Computed values

Zr6RuSe (#2) | r2SCAN meta-GGA | DOS within ~0.2 eV of EF 0.685 states/eV per atom
Nb2Cr2CN2 (#44) | r2SCAN meta-GGA | V/N 11.1 Å3/atom
Ti3Ag3Au (#63), Cmcm-type order, 56% pairs of dissimilar atoms | optB88-vdW (remark: doubtful: it includes the strain energy of another functional's geometry) | enthalpy of formation -0.11 eV/atom
Sc2SbTe (Pmmn) | HSEsol | DOS within ~0.2 eV of EF 0.378 states/eV per atom
Ti5Ta4Pt (P4/mmm) | HSE06 hybrid DFT (remark: doubtful: it includes the strain energy of another functional's geometry) | enthalpy of formation -0.11 eV/atom
GeClF3 (#36), at 4 GPa | rVV10 (remark: without LO-TO splitting) | highest optical phonon frequency at Γ 707 1/cm
CaZrN2 (P4/nmm) | MGGAC | median optical transition energy E_med 6.395 eV
FeCo2Ga (#225), +0.8% biaxial strain parallel to (001) | DFT (PBEsol) | magnetic moment per atom 1.25 μ_B/atom [experimental value: unstrained FeCo2Ga (Fm-3m): saturation moment per atom 1.292 μB]
ordered MoTe1.75Se0.25 (#8), (100) plane strained biaxially by -3.6%, remaining dimensions unchanged | r2SCAN+rVV10 | calculated electronic band gap 0.77 eV
Cd2Al (#71) | DFT (PBEsol) | a-axis length 2.950 Å | length of lattice vector b 4.229 Å | c-axis lattice parameter 9.554 Å | density 7.017 g/cm3 | ⟨dNN⟩ 2.950 Å
Sc6AlN7 (#139), at 4.5 GPa | r2SCAN meta-GGA | V/N 10.9 Å3/atom
ordered Mg0.2Hg0.8S (#156) | ωB97X | calculated electronic band gap 5.16 eV
VF4 (#14), spin-unpolarized | r2SCAN+D3(BJ) | V/N 11.6 Å3/atom [experimental value: VF4 (P21/c): volume 12.83 Å³/atom (diffraction)]
In3Ga4BAs8 (P3m1) | MS-PBEl (remark: doubtful: it includes the strain energy of another functional's geometry) | enthalpy of formation -0.13 eV/atom
CuGa2PSe2 (#119), in the CuGa2AsSe2 lattice | HSE06 hybrid DFT | calculated Eg^dir 1.125 eV | median optical transition energy E_med 5.261 eV
ordered Ge0.5Sn0.25Si0.25O2 (#47), ε_[001] = -1%, uniaxial | HSE06 hybrid DFT | calculated electronic band gap 3.65 eV